First-principles data

| formula | space group | system | functional | remark | result | experiment |
|---|---|---|---|---|---|---|
| hcp nickel | - | FM state | PBE | - | lattice parameter a 2.485 Å; length of lattice vector c 4.081 Å; crystallographic density D_x 8.930 g/cm³; average nearest-neighbor distance ⟨d_NN⟩ 2.485 Å | Ni (α): density = 8.9 g/cm³ (293 K); Ni (α, hcp, P63/mmc): a = 2.495, c = 4.088 Å (298 K) |
| hexagonal InVP2I2 | P-6m2 | biaxially strained by -0.5% in the (0001) plane | PBE+D3(BJ) | - | lattice parameter a 3.745 Å; length of lattice vector c 12.31 Å; crystallographic density D_x 5.347 g/cm³; average nearest-neighbor distance ⟨d_NN⟩ 2.669 Å; minimum first-shell distance around V 2.427 Å; longest V–neighbour distance in the first coordination sphere 2.427 Å | - |
| ScAlN2 | P4/mmm | - | PBE | - | m_h* (harmonic average over directions) 0.293 m_0 | - |
| hexagonal indium scandium oxide (InScO3) | P6_3/mmc | - | PBE | without LO-TO splitting | highest phonon wavenumber at q = 0 (without LO–TO splitting) 612 cm⁻¹ | - |
| cubic Mg3As2 (trimagnesium diarsenide) | Pn-3m | biaxially strained by +2.4% in the (001) plane | PBEsol | - | E_strain 8.377 meV per atom; average in-plane stress (σ_xx + σ_yy)/2 (tensile > 0) 2.322 GPa | - |
| hexagonal nickel palladium arsenide (NiPdAs) | P-62m | - | SevenNet-0 (machine-learned potential) | - | formation enthalpy -0.2 eV atom⁻¹ | - |
| monoclinic SnZnSi2O6 | C2/c | biaxially strained by +2.25% in the (100) plane | PBEsol | - | E_strain 4.072 meV per atom; average in-plane stress (σ_xx + σ_yy)/2 (tensile > 0) 2.297 GPa | - |
| trigonal hafnium titanium carbide (Hf3Ti3C4) | P3m1 | at 8 GPa | WC | - | cell volume per atom 13 Å^3/atom | - |
| monoclinic Pt2AuAg intermetallic | P2/m | [010], [001] shear strain component = +1.8% | PBEsol | doubtful | average band velocity magnitude at E_F 6.230 10⁵ m/s | - |
| Ta4MoC5 | R-3m | +1.5% biaxial strain in the (10-10) plane | PBEsol | - | lattice parameter a 3.114 Å; length of lattice vector c 38.76 Å; crystallographic density D_x 13.30 g/cm³; average nearest-neighbor distance ⟨d_NN⟩ 2.209 Å; minimum first-shell distance around Ta 2.208 Å; longest Ta–neighbour distance in the first coordination sphere 2.242 Å | - |
| rhombohedral graphite (C) | R-3m | started as R-3m (form 2) | AIREBO (force field) | doubtful: it includes the strain energy of another functional's geometry | ΔE (vs. P63/mmc phase) -0.04 meV per atom | - |
| orthorhombic Mg3Zn4S3Se4 | Imm2 | - | PBEsol | - | m_h* (harmonic average over directions) 0.438 m_0 | - |
| InN | F-43m | - | PET-MAD-S 1.6 (machine-learned potential) | - | K_0 138 GPa | InN (wurtzite, P63mc): bulk modulus = 125 GPa (X-ray diffraction) |
| monoclinic indium gallium aluminum nitride (In2Ga3Al3N8) | Pm | biaxially strained by -2% in the (001) plane | PBEsol | - | calculated band gap 0.9 eV | - |
| orthorhombic Ag2CuSn intermetallic | Pmn2_1 | - | PBE | - | calculated band gap 0.0 eV | - |
| Na2FeGeO4 | Pmn21 | - | r²SCAN | - | highest spin magnetic moment among all atomic sites 3.600 μB | - |
| rhombohedral CoO (cobaltous oxide) | R3m | biaxially strained by -3% in the (0001) plane | rigid-ion Morse (force field) | - | cell volume per atom 12 Å^3/atom | unstrained CoO (Fm-3m): volume = 9.68 Å³/atom (diffraction) |
| manganese iron bromide (MnFeBr4) | - | two-dimensional structure | PBEsol | - | lattice parameter a 3.713 Å; lattice parameter b 6.477 Å; average nearest-neighbor distance ⟨d_NN⟩ 2.601 Å; height difference Δz between the highest and lowest atoms 3.002 Å; minimum first-shell distance around Br 2.593 Å; longest Br–neighbour distance in the first coordination sphere 2.648 Å | - |
| hexagonal-diamond Ge | P63/mmc | +1.2% shear strain between [11-20] and [0001] | Tersoff (force field) | - | lowest zone-center optical phonon frequency (negative if imaginary) 110.7 cm⁻¹ | - |
| monoclinic Al3AgSn intermetallic | Cm | at 10 GPa | rSCAN | - | calculated band gap 0.0 eV | - |
| rutile SnO2 | P42/mnm | -1% uniaxial strain along [001] | PBEsol | - | E_strain 1.206 meV per atom; σ (uniaxial, tension positive) -3.070 GPa | - |
| orthorhombic Ru2Pt intermetallic | Immm | - | AM05 | - | density of states N(E) averaged over approximately E_F ± 0.2 eV 0.774 states/eV per atom; average band velocity magnitude at E_F 5.070 10⁵ m/s | - |
| orthorhombic iron platinum boride (FePtB) | Fmmm | - | r²SCAN | - | cell volume per atom 11 Å^3/atom | - |
| orthorhombic SnO (tin(II) oxide) | Pmn2_1 | -1% [001] uniaxial strain | PBE+D3(BJ) | doubtful | length of lattice vector c 3.873 Å | - |
| AgBaGaF6 | P312 | - | PBE | - | formation enthalpy -2.7 eV atom⁻¹ | - |
| Mn2PdZn | P4/mmm | +2.4% biaxial strain in the (001) plane | PET-OMat-S (machine-learned potential) | not the ground state | E_strain 5.399 meV per atom; average in-plane stress (σ_xx + σ_yy)/2 (tensile > 0) 2.490 GPa | - |
| rhombohedral gallium aluminum oxide (GaAlO3) | R32 | +3.6% [0001] uniaxial strain | PBE | - | E_strain 12.15 meV per atom; σ (uniaxial, tension positive) 11.82 GPa | - |
| monoclinic LaAs3O8 | Cm | - | PBEsol | - | effective mass of electrons 1.35 m_0 | - |
| tetragonal LaZnSbS | P4/nmm | biaxially strained by -4.5% in the (100) plane | PBE | doubtful | density of states N(E) averaged over approximately E_F ± 0.2 eV 0.112 states/eV per atom | - |
| cubic BeY3PS4 | P-43m | biaxially strained by -1.5% in the (001) plane | PW91 | - | cell volume per atom 22 Å^3/atom | - |
| rhombohedral Li2BiSbO6 | R3 | - | r²SCAN | - | effective mass of electrons 0.50 m_0 | - |
| rhombohedral NaIF2 | R-3m | - | PBE+D3(BJ) | - | cell volume per atom 22 Å^3/atom | - |